{"compound": "CdSrBaO3", "space_group": "Imm2", "method": "PBEsol", "E_f [eV/atom]": -2.08}
{"compound": "GaBP2", "space_group": "P3m1", "method": "r²SCAN+D3(BJ)", "remark": "doubtful: it includes the strain energy of another functional's geometry", "E_f [eV/atom]": -0.20}
{"compound": "CaZn2PAs", "space_group": "P2/m", "method": "PBEsol", "electronic DOS in a window of about ±0.2 eV centered on the Fermi energy [states/eV per atom]": 0.252}
{"compound": "L11 CuNi", "method": "revPBE", "Fermi velocity averaged over the Fermi surface [10⁵ m/s]": 3.326, "highest spin moment of any atom [μB]": 0.140}
{"compound": "berthierite (FeSb2S4)", "space_group": "Pnma", "system": "at a pressure of 2 GPa", "method": "r2SCAN", "volume per atom [Å³/atom]": 19.5, "measured": "FeSb2S4 (Pnma) at ambient pressure: volume = 21.77 Å³/atom (diffraction)"}
{"compound": "Ga2CaH2", "space_group": "P-3m1", "method": "WC", "electronic DOS in a window of about ±0.2 eV centered on the Fermi energy [states/eV per atom]": 0.056}
{"compound": "gamma-AlTi", "system": "+2.4% isotropic strain within the (100) plane", "method": "r2SCAN", "remark": "without LO-TO splitting", "top zone-centre optical mode [cm-1]": 288}
{"compound": "ordered ZnSe0.4Te0.6", "space_group": "I-4m2", "method": "PBE", "remark": "without LO-TO splitting", "top zone-centre optical mode [cm-1]": 211}